Compound	Symmetry	System	measured	Method	Remark	Result
La2O2Se	P-3m1	Hf substituting for La, 1 in 12	-	PBEsol	-	ΔE_sub 2.05 eV
rhombohedral copper indium oxide (CuInO₂)	R3m	(112̄0) face, thickness t = 3.4 Å	-	PBEsol	-	surface energy 0.64 J/m2
TaNb2	Fmmm	-	-	PBE	-	lattice constant a 3.308 Å; unit cell dimension b 4.695 Å; c 14.04 Å; theoretical density 11.17 g/cm³; mean nearest-neighbour (NN) spacing 2.865 Å; smallest interatomic separation 2.865 Å
(101̄0) wurtzite cadmium(II) telluride surface	P6₃mc	thickness t = 7.9 Å	CdTe (F-43m): ionisation energy = 5.9 eV (sum of gap and electron affinity)	PBEsol	-	valence band maximum below the vacuum level 5.28 eV
(010) orthorhombic Na₃Ag₂Cl₅ surface	Immm	thickness t = 8.3 Å	-	PET-OMat-S (machine-learned potential)	-	surface energy 0.14 J/m2
(112̄0) trigonal CdZnSe₂ surface	P3m1	thickness t = 6.2 Å	-	PBEsol	-	mean nearest-neighbour (NN) spacing 2.449 Å; slab thickness between the outermost nuclei 4.624 Å; smallest interatomic separation 2.372 Å
(101̄0) wurtzite aluminium phosphide surface	P6₃mc	thickness t = 16.7 Å	-	HSE06@PBE	-	EA 3.59 eV
Mg2CdZnO4	P3m1	-	-	PBE	-	bulk modulus K 110 GPa
W2CoB2	Immm	(100) surface, 6.3 Å film	-	RPBE	doubtful: it includes the strain energy of another functional's geometry	surface energy 3.75 J/m2
orthorhombic K₂SbNbO₆	Pmm2	neutral vacancy on the antimony sublattice (V_Sb), 40-atom supercell, referenced to the pure elements	-	r2SCAN	-	E_form 12.52 eV
(010) monoclinic Zr₂CoP surface	P2₁/m	thickness t = 5.5 Å	-	LDA	doubtful: it includes the strain energy of another functional's geometry	surface energy 2.28 J/m2
(100) orthorhombic TaNbAsP surface	Imm2	thickness t = 8.4 Å	-	PBEsol	-	mean nearest-neighbour (NN) spacing 2.481 Å; slab thickness between the outermost nuclei 6.997 Å; smallest interatomic separation 2.348 Å
BaCd2P2	P-3m1	neutral Ba vacancy, 30-atom cell, from the pure elements	-	WC	doubtful: it includes the strain energy of another functional's geometry	E_form 4.79 eV
rhombohedral bismuth(III) telluride (Bi₂Te₃)	R3̄m	isolated sheet, 2 ML	Bi2Te3 (R-3m): electron affinity = 5.2 eV	AM05	-	EA 4.35 eV
trigonal MgCdZn₂O₄	P3m1	neutral hydrogen interstitial (Hᵢ), 32-atom supercell, referenced to the pure elements	-	LDA	-	E_form -0.07 eV
Ga2SeS	R3m	sheet, 1 layer	-	PBE0@PBE	doubtful	EA 2.97 eV
TiMoNH	R3m	-	-	PET-OMat-S (machine-learned potential)	-	lowest zone-center optical phonon frequency (negative if imaginary) 189.6 1/cm
rhombohedral YAl₃O₆	R3	neutral vacancy on the yttrium sublattice (V_Y), 40-atom simulation cell	-	PBEsol	-	average outward displacement of the defect's nearest neighbors 0.059 Å; largest atomic shift in the host crystal 0.183 Å
(112̄0) trigonal MgCdS₂ surface	P3m1	thickness t = 4.1 Å	-	PBE	-	valence band maximum below the vacuum level 6.45 eV
tetragonal Co₂Ni₂Al₃In	I4mm	-	-	RPBE	-	average DOS within approximately ±0.4 eV of the Fermi level 0.541 states/eV per atom
(0001) D019 Fe₃Ga surface	-	thickness t = 6.2 Å	-	PW91	-	average DOS within approximately ±0.2 eV of the Fermi level 0.974 states/eV per atom; degree of spin polarisation around EF -57.60 %; maximum atom-resolved spin moment 2.490 μB
orthorhombic Ge₄SSe₃	Pmc2₁	isolated sheet, 1L	-	optB88-vdW	-	valence band maximum below the vacuum level 4.78 eV
zinc-blende gallium(III) nitride	F4̄3m	-	GaN (P63mc): volume = 11.52 Å³/atom (diffraction)	SevenNet-l3i5+D3(BJ) (machine-learned potential)	-	mean atomic volume 11.5 Å^3/atom
monoclinic InGa₃As₄	Cm	tin on the arsenic site (Sn_As) (site 1 of 8), site fraction 1/24	-	r2SCAN	-	calculated energy gap between occupied and unoccupied states 0.000 eV
monoclinic Bi₃SbTe₆	Cm	isolated sheet, 2 ML	-	PBE+D3(BJ)	-	cleavage energy 0.46 J/m2
Ba2Sr2IrRhO8	Amm2	-	-	MACE-MPA-0 (machine-learned potential)	-	ΔHf -2.05 eV/atom
(001) rock-salt muriate of potash surface	-	thickness t = 15.6 Å	KCl (Fm-3m): ionisation energy = 8.72 eV (photoelectric threshold)	LDA	-	valence band maximum below the vacuum level 6.43 eV
monoclinic HfZrTa₄Nb₆N₁₂	Cm	-	-	SevenNet-l3i5 (machine-learned potential)	-	shear modulus (VRH average) 145.4 GPa; Young's modulus E in the Hill approximation 377.2 GPa; highest phonon frequency at q = 0 for the cell used in the calculation 674.4 1/cm; formation energy referenced to the Pm phases of HfTa₂Nb₃N₆ and ZrTa₂Nb₃N₆ -0.701 meV atom⁻¹
orthorhombic titanium(II) selenide (TiSe)	Pnma	(001) face, thickness t = 12.5 Å	-	LDA	-	electron work function 4.15 eV
monoclinic Ga₂Al₂GeO₈	C2/m	-	-	r2SCAN	-	me* 0.36 mₑ
trigonal Ge₂Sc₂Se₅	P3̄m1	isolated sheet, 1L	-	r2SCAN+rVV10	-	calculated bandgap energy 1.08 eV
L12 NbCo3	Pm-3m	-	-	PBEsol	-	lattice constant a 3.583 Å